First-principles data

With HSE, we obtain for the (110) face of CaYAuSn (space group #216) (5.2 Å thick) a calculated smallest direct gap of 0.721 eV.
With PBEsol+DMFT, we obtain for Ti6MoCo5 (space group #71) a largest lasting moment of a d shell in the paramagnet of 0.386 μB, a largest instantaneous moment of a d shell of 1.685 μB and a mass enhancement of the quasiparticles of 1.501.
Calculations on the (100) face of ScNiSi3 (space group #65) (5.7 Å thick) with GGA-PBEsol yield a work function of 4.64 eV.
Calculations on Y5BiSc2O12 (space group #1) with SevenNet-0 (machine-learned potential) yield a transverse speed of sound in a polycrystal of 3.177 km/s and an elastic Debye temperature of 432.4 K.
With HISS+SOC, we obtain for the (11-20) surface of KBrF6 (space group R-3m) (3.8 Å film) an ionization energy of 9.44 eV.
With r²SCAN, we obtain for a neutral K-site vacancy (V_K) in beta1-K2ThF6 (27-atom supercell) a mean outward shift of the defect site's first shell of neighbours of 0.126 Å and a largest shift of a host atom of 0.297 Å.
With HSE, we obtain for ScNiSi (space group #74) a calculated band gap of 0.00 eV.
With MACE-MPA-0 (machine-learned potential), we obtain for VCr2Fe6 (space group Immm) an elastic Debye temperature of 476.8 K.
Calculations on CdHg2SeO6 (space group P-1) with HSE yield a volume of 15.9 Å³ per atom. Measurements on CdHg2SeO6 (P-1) find a volume of 15.30 Å³/atom (diffraction).
With r²SCAN, we obtain for Mg replacing In (Mg_In) in LaPd9In2 (space group #123) (1 in every 4 substituted) a lattice constant a of 4.102 Å, a lattice constant c of 11.95 Å, a mean distance from the doped site to its 12 nearest neighbours of 2.825 Å and a change in volume per atom of -0.707 %.
Calculations on VPtPd6 (space group #123) with GGA-PBEsol yield a density of states within about 0.4 eV of the Fermi level of 1.133 states/eV per atom, a spin polarisation near the Fermi level of 7.29 % and a largest spin moment on one atom of 0.405 μB.
With vdW-DF-cx, we obtain for the (10-10) face of Ti6CoS2 (space group #189) (11.6 Å thick) (remark: doubtful: it includes the strain energy of another functional's geometry) a surface energy of 1.89 J/m².
Calculations on Ag replacing Bi (Ag_Bi) in Ti6ZnBi (space group #187) (1 in every 6 substituted) with N12 (remark: doubtful: it includes the strain energy of another functional's geometry) yield a substitution energy of 1.14 eV.
Calculations on a neutral Se-on-Cd antisite defect (Se_Cd) in Pb2CdSnSe4 (space group #10) (vs. pure elements, 32 atoms/cell) with GGA-PBEsol (remark: doubtful) yield a formation energy of 1.87 eV.
With LDA, we obtain for the (001) face of CmAs (space group #225) (5.8 Å thick) a density of states within about 0.2 eV of the Fermi level of 0.177 states/eV per atom, a spin polarisation near the Fermi level of 28.14 % and a largest spin moment on one atom of 6.642 μB.
With optB88-vdW, we obtain for Ge replacing Ga (Ge_Ga) in GaAl2P3 (space group #157) (1 in every 6 substituted) (remark: doubtful: it includes the strain energy of another functional's geometry) a substitution energy of 1.56 eV.